compound	symmetry	case	functional	remark	result	expt.
WC-type NbN	P-6m2	-	r²SCAN	-	D(E) averaged from about 0.2 eV below to about 0.2 eV above EF 0.089 states/eV per atom; isotropic shear modulus μ (Hill approximation) 227.2 GPa; aggregate Young's modulus Y (VRH) 555.1 GPa; elastic constant C11 602.7 GPa; elastic constant C12 215.9 GPa; elastic constant C13 138.3 GPa	NbN (hexagonal epsilon-NbN, P63/mmc): shear modulus = 200.5 GPa (ceramic, 300 K, ultrasonic interferometry); NbN (ε, hexagonal, P63/mmc): Young's modulus = 480 GPa
rhombohedral Pt2NiCuAl2	R3m, rhombohedral	-	GGA-PBEsol	-	D(E) averaged from about 0.2 eV below to about 0.2 eV above EF 0.519 states/eV per atom; isotropic shear modulus μ (Hill approximation) 5.57 GPa; aggregate Young's modulus Y (VRH) 16.50 GPa; elastic constant C11 153.6 GPa; elastic constant C12 146.8 GPa; elastic constant C13 140.0 GPa	-
tetragonal NiIn2	I4/mcm, tetragonal	-	r²SCAN	doubtful	D(E) averaged from about 0.2 eV below to about 0.2 eV above EF 0.415 states/eV per atom	-
tetragonal TiCuAl2	P4/mmm, tetragonal	-	DFT-LDA	-	D(E) averaged from about 0.2 eV below to about 0.2 eV above EF 0.438 states/eV per atom; mean Fermi velocity ⟨vF⟩ 4.723 10⁵ m/s	-
tetragonal BaSr2Mg	P4mm, tetragonal	-	GGA-PBEsol	-	D(E) averaged from about 0.2 eV below to about 0.2 eV above EF 1.098 states/eV per atom; mean Fermi velocity ⟨vF⟩ 2.519 10⁵ m/s; isotropic shear modulus μ (Hill approximation) 8.58 GPa; aggregate Young's modulus Y (VRH) 21.40 GPa; elastic constant C11 25.55 GPa; elastic constant C12 4.70 GPa	-
hexagonal Zr4SnPN2	P-6m2, hexagonal	-	HISS	-	D(E) averaged from about 0.2 eV below to about 0.2 eV above EF 0.252 states/eV per atom	-
tetragonal TiCo2Pt	P4/mmm, tetragonal	under biaxial strain of -1.5% in the (001) plane	r²SCAN	doubtful	D(E) averaged from about 0.2 eV below to about 0.2 eV above EF 0.489 states/eV per atom; mean Fermi velocity ⟨vF⟩ 3.217 10⁵ m/s; spin polarisation in the vicinity of the Fermi level -89.26 %; highest spin magnetic moment among all atomic sites 1.412 Bohr magnetons; E(ε) − E(0) 6.730 meV atom⁻¹; mean biaxial stress (tension positive) -5.719 GPa	-
cubic Co2ZnSn	Fm-3m, cubic	under biaxial strain of +0.8% in the (110) plane	r²SCAN	-	D(E) averaged from about 0.2 eV below to about 0.2 eV above EF 0.524 states/eV per atom; mean Fermi velocity ⟨vF⟩ 5.521 10⁵ m/s; spin polarisation in the vicinity of the Fermi level -4.76 %; highest spin magnetic moment among all atomic sites 0.756 Bohr magnetons; E(ε) − E(0) 1.587 meV atom⁻¹; mean biaxial stress (tension positive) 2.236 GPa	-
ZrPtIn	P63/mmc	-	r²SCAN	-	D(E) averaged from about 0.2 eV below to about 0.2 eV above EF 0.433 states/eV per atom; direction-averaged Drude plasma frequency 4.789 eV; in-plane Drude plasma frequency 4.073 eV; intraband plasma frequency ωp (E ∥ c) 5.970 eV; (ρλ)_avg over directions 14.42 10⁻¹⁶ Ω m²; in-plane ρ0 × λ (⊥ c) 19.27 10⁻¹⁶ Ω m²	-
HfSn3Zr4O2	Fmmm	-	mBEEF	-	D(E) averaged from about 0.2 eV below to about 0.2 eV above EF 0.481 states/eV per atom	-
tetragonal ZnHfBi	P4/nmm, tetragonal	-	HISS	-	D(E) averaged from about 0.2 eV below to about 0.2 eV above EF 0.369 states/eV per atom	-
cubic TiTaWPt	F-43m, cubic	-	rSCAN	-	D(E) averaged from about 0.2 eV below to about 0.2 eV above EF 0.908 states/eV per atom; mean Fermi velocity ⟨vF⟩ 3.382 10⁵ m/s	-
YMo2Si2C	P4/mmm	-	optB88-vdW	-	D(E) averaged from about 0.2 eV below to about 0.2 eV above EF 0.530 states/eV per atom	-
cubic MgNbCu4	F-43m, cubic	-	r2SCAN-L	-	D(E) averaged from about 0.2 eV below to about 0.2 eV above EF 0.809 states/eV per atom	-
orthorhombic Cu2GeS3	Imm2, orthorhombic	-	r²SCAN	-	D(E) averaged from about 0.2 eV below to about 0.2 eV above EF 0.062 states/eV per atom; energy difference ΔE with respect to the Cmc21 phase -4.890 meV atom⁻¹	-
rhombohedral Hg3CdSSe3	R3m, rhombohedral	-	GGA-PBEsol	-	D(E) averaged from about 0.2 eV below to about 0.2 eV above EF 0.445 states/eV per atom	-
CaAg2AlS4	I-42m	-	MS2	doubtful: the average over energy may be far from the value at the Fermi level itself, and can even change the other way	D(E) averaged from about 0.2 eV below to about 0.2 eV above EF 0.315 states/eV per atom	-
orthorhombic V5Si	Cmmm, orthorhombic	-	HSE	-	D(E) averaged from about 0.2 eV below to about 0.2 eV above EF 0.501 states/eV per atom	-
tetragonal Ti2WNi	P4/mmm, tetragonal	-	rVV10	-	D(E) averaged from about 0.2 eV below to about 0.2 eV above EF 0.955 states/eV per atom; mean Fermi velocity ⟨vF⟩ 3.257 10⁵ m/s	-
tetragonal Fe6ZnGe	P4/mmm, tetragonal	biaxially strained by +1.6% in the (001) plane, cell otherwise fixed	DFT-LDA	-	D(E) averaged from about 0.2 eV below to about 0.2 eV above EF 0.613 states/eV per atom; spin polarisation in the vicinity of the Fermi level -13.59 %; highest spin magnetic moment among all atomic sites 2.400 Bohr magnetons	-
hexagonal Ti3ZrC4	P-6m2, hexagonal	-	WC	-	D(E) averaged from about 0.2 eV below to about 0.2 eV above EF 0.143 states/eV per atom	-
trigonal VTe2	P-3m1, trigonal	-	r2SCAN+rVV10	-	D(E) averaged from about 0.2 eV below to about 0.2 eV above EF 0.737 states/eV per atom; mean Fermi velocity ⟨vF⟩ 2.434 10⁵ m/s; spin polarisation in the vicinity of the Fermi level 73.89 %; highest spin magnetic moment among all atomic sites 1.623 Bohr magnetons	-
cubic HfZrZn2	Fm-3m, cubic	-	r²SCAN	-	D(E) averaged from about 0.2 eV below to about 0.2 eV above EF 0.234 states/eV per atom; mean Fermi velocity ⟨vF⟩ 3.948 10⁵ m/s; direction-averaged Drude plasma frequency 2.274 eV; (ρλ)_avg over directions 43.40 10⁻¹⁶ Ω m²	-
monoclinic Zn3Al	C2/m, monoclinic	under biaxial strain of +2% in the (010) plane	optB88-vdW	-	D(E) averaged from about 0.2 eV below to about 0.2 eV above EF 0.297 states/eV per atom	-
rhombohedral La2PtSe	R-3m, rhombohedral	-	r2SCAN+SOC	-	D(E) averaged from about 0.2 eV below to about 0.2 eV above EF 0.494 states/eV per atom	-
tetragonal BaVNiP2	I-4m2, tetragonal	biaxially strained by +1.6% in the (110) plane, cell otherwise fixed	vdW-DF-cx	-	D(E) averaged from about 0.2 eV below to about 0.2 eV above EF 0.453 states/eV per atom; spin polarisation in the vicinity of the Fermi level 50.56 %; highest spin magnetic moment among all atomic sites 0.872 Bohr magnetons	-
Mo2Ag2Cu	I4mm	+2.4% uniaxial strain along [001], other dimensions held	revTPSS	-	D(E) averaged from about 0.2 eV below to about 0.2 eV above EF 0.724 states/eV per atom	-
A15 Cr3Ge	-	-	DFT-LDA	-	D(E) averaged from about 0.2 eV below to about 0.2 eV above EF 0.767 states/eV per atom	-
AlHfPtPd	F-43m	-	r²SCAN	-	D(E) averaged from about 0.2 eV below to about 0.2 eV above EF 0.506 states/eV per atom; mean Fermi velocity ⟨vF⟩ 5.327 10⁵ m/s; direction-averaged Drude plasma frequency 4.957 eV; (ρλ)_avg over directions 11.60 10⁻¹⁶ Ω m²	-
RbTcF6	Fm-3m	+2% biaxial strain in the (110) plane	WC	doubtful: the average over energy may be far from the value at the Fermi level itself, and can even change the other way	D(E) averaged from about 0.2 eV below to about 0.2 eV above EF 2.087 states/eV per atom	-
cubic Nb2TaMo	Fm-3m, cubic	-	rSCAN	-	D(E) averaged from about 0.2 eV below to about 0.2 eV above EF 1.068 states/eV per atom; mean Fermi velocity ⟨vF⟩ 6.006 10⁵ m/s	-
orthorhombic ZrSi2	Cmmm, orthorhombic	-	WC	-	D(E) averaged from about 0.2 eV below to about 0.2 eV above EF 0.323 states/eV per atom; energy difference ΔE with respect to the Cmcm phase 101.0 meV atom⁻¹	-